CsKCl2 (Cmcm) | PET-MAD-S 1.6 (machine-learned potential) | average volume per atom: 35.9 A^3/atom
rhombohedral Hg₂STe (#160) | PET-MAD-S 1.6 (machine-learned potential) | average volume per atom: 30.7 A^3/atom
Sn2Si3CGe4 (Cm) | DFT-PBE | average volume per atom: 21.8 A^3/atom
trigonal GaAlN₂ (#156) | DFT-r2SCAN | average volume per atom: 10.9 A^3/atom
SnPb2GeSe2S2 (Pm) | DFT-PBEsol | average volume per atom: 25.6 A^3/atom
Cd3Zn2Te5 (Imm2) | DFT-PBE | average volume per atom: 33.4 A^3/atom
trigonal Ti₂SeS₂Te (#156) | DFT (LDA) | average volume per atom: 20.7 A^3/atom
CuPt-ordered InAlP2 (R3m) | MACE-MPA-0 (machine-learned potential) | average volume per atom: 23.6 A^3/atom
trigonal HfZr₃Al₄N₈ (#164) | PET-OMat-S (machine-learned potential) | average volume per atom: 10.6 A^3/atom
cubic nickel disilicide (NiSi₂) (#225) | PET-OMat-S (machine-learned potential) | average volume per atom: 13.3 A^3/atom [experiment: volume = 13.17 Å³/atom (diffraction)]
tetragonal BaAu₂O₄ (#88) | PBE+D3 | average volume per atom: 16.0 A^3/atom [experiment: volume = 15.14 Å³/atom (diffraction)]
D019 Mg₃Sn | DFT-PBE | average volume per atom: 22.8 A^3/atom
rock-salt LaN (Fm-3m) | PET-OMat-S (machine-learned potential) | average volume per atom: 18.7 A^3/atom [experiment: volume = 18.30 Å³/atom (diffraction)]
monoclinic lithium metaplumbate (Li₂PbO₃) (#15) | MACE-MPA-0 (machine-learned potential) | average volume per atom: 11.3 A^3/atom
orthorhombic HfPtSi₂ (#26) | PET-MAD-S 1.6 (machine-learned potential) | average volume per atom: 16.3 A^3/atom
orthorhombic FeCoAs₂ (#31) | MACE-MPA-0 (machine-learned potential) | average volume per atom: 13.4 A^3/atom